Computed values

| compound | space group | system | theory | remark | result | measured |
|---|---|---|---|---|---|---|
| Cu4AuRh | F-43m, #216 | - | DFT-r2SCAN | - | electronic DOS in a window of about ±0.2 eV centered on the Fermi energy 0.395 states/eV per atom; orientationally averaged unscreened plasma frequency 5.652 eV; bulk resistivity × MFP, directional mean 10.06 10⁻¹⁶ Ω m² | - |
| GaYH6 | R-3m, #166 | - | PET-MAD-S 1.6 (machine-learned potential) | without LO-TO splitting | ω_max(Γ) 1632 1/cm | - |
| Cd4BeTe5 | R3m | -1% uniaxial strain along [0001] | DFT-r2SCAN | - | total energy per atom referenced to zero strain 0.627 meV atom⁻¹; tension-positive uniaxial stress -0.613 GPa | - |
| Zr2Hf2CN | Cmmm, #65 | - | r2SCAN+SOC | - | electronic DOS in a window of about ±0.2 eV centered on the Fermi energy 0.474 states/eV per atom | - |
| AgGaS2 | Cc | - | DFT-PBEsol | doubtful: it relaxed to a cell whose proportions differ from the given one's by over 8%; without LO-TO splitting | ω_max(Γ) 351 1/cm | AgGaS2 (I-42d): highest zone-centre phonon 368 cm⁻¹ (a transverse E mode) |
| NiMgO2 | P4/mmm, #123 | - | DFT-HSE06 | - | maximum site-projected spin moment 1.758 μ_B | - |
| Pd4Ni | Fmmm | - | DFT-PBEsol | - | cell volume per atom 13.8 Å3/atom | - |
| ZnCu2Br4 | P-42m, #111 | - | DFT-r2SCAN | - | softest optical mode frequency at q = 0 (negative if unstable) 45.26 1/cm | - |
| ordered ZrIn0.5Al0.5 | P4/mmm, #123 | +1% biaxial strain in the (100) plane | DFT-HSE06 | - | computed bandgap energy 0.00 eV | - |
| Sr6S5Se | C2/m, #12 | - | optB88-vdW | - | cell volume per atom 28.3 Å3/atom | - |
| TiSi3C4 | Amm2, #38 | - | DFT-PBEsol | - | Voigt–Reuss–Hill shear modulus 113.7 GPa; polycrystalline Young's modulus (Hill) 287.4 GPa; Poisson's ratio νH in the Hill approximation 0.264; longitudinal sound velocity vl (polycrystalline) 10.20 km/s; transverse acoustic velocity vT in polycrystalline form 5.777 km/s | - |
| ordered Rb0.75Na0.25I2 | Cm, #8 | - | PET-OMAD-S (machine-learned potential) | - | bulk modulus K 9 GPa | - |
| AgMgKTe2 | I-4m2, #119 | - | DFT-PBEsol | - | C13 12.35 GPa; C33 41.14 GPa; C44 4.59 GPa; Poisson's ratio νH in the Hill approximation 0.335; longitudinal sound velocity vl (polycrystalline) 2.744 km/s; transverse acoustic velocity vT in polycrystalline form 1.367 km/s | - |
| TiV2SiC4 | P3m1 | on the lattice of TiMo2SiC4 | DFT-HSE06 | without LO-TO splitting | ω_max(Γ) 693 1/cm | - |
| Pt3Mo | Pmmm, #47 | - | r2SCAN+rVV10 | - | electronic DOS in a window of about ±0.2 eV centered on the Fermi energy 0.671 states/eV per atom; Fermi velocity averaged over the Fermi surface 5.696 10⁵ m/s | - |
| NiS | R-3m | - | DFT (LDA) | - | electronic DOS in a window of about ±0.2 eV centered on the Fermi energy 0.652 states/eV per atom; Fermi velocity averaged over the Fermi surface 4.451 10⁵ m/s | - |